GGA-PBEsol run on kesterite CZGeSe, -1.5% (001) biaxial strain finished: cell volume per atom = 21 A^3/atom; vs expt.: unstrained Cu2ZnGeSe4 (I-42m): volume 21.73 Å³/atom (diffraction)
GGA-PBEsol run on TlLuTe2 (space group #166) (remark: without LO-TO splitting) finished: highest optical phonon frequency at Γ = 149 cm⁻¹
PET-OMat-S (machine-learned potential) run on Mn3Zn2Ga (space group #123) finished: Hill shear modulus = 66.14 GPa, Hill Young's modulus E_H = 161.6 GPa, elastic stiffness c11 = 179.9 GPa, elastic stiffness c12 = 53.00 GPa, elastic stiffness c13 = 67.92 GPa, elastic stiffness c33 = 136.4 GPa
GGA-PBE run on InAlAsP (space group #25), +2% strain along [100], no Poisson relaxation finished: average nearest-neighbour interatomic distance = 2.495 angstrom, minimum distance from As to its nearest neighbors = 2.494 angstrom, longest As bond length in the first coordination shell = 2.655 angstrom
MACE-MPA-0 (machine-learned potential) run on Hf2CoPtSi4 (space group #6) (remark: doubtful: it relaxed to a cell whose proportions differ from the given one's by over 8%) finished: cell volume per atom = 16 A^3/atom
GGA-PBE run on rock-salt lanthanum monoselenide (space group #225) (remark: without LO-TO splitting) finished: highest optical phonon frequency at Γ = 176 cm⁻¹
GGA-PBE run on zinc metagermanate ilmenite, +1% (10-10) biaxial strain finished: strain energy per atom = 1.361 meV per atom, mean in-plane stress (negative in compression) = 2.183 GPa
GGA-PBE run on Sc2YN3 (space group Immm) finished: Hill shear modulus = 136.5 GPa, Hill Young's modulus E_H = 327.3 GPa